C10H4N2S4 (P21/c): theory against experiment

### Volume
| source | value | notes |
|---|---|---|
| r2SCAN+rVV10 | 13.47 Å³/atom | calculated |
| expt. | 14.19 Å³/atom | 223 K, diffraction |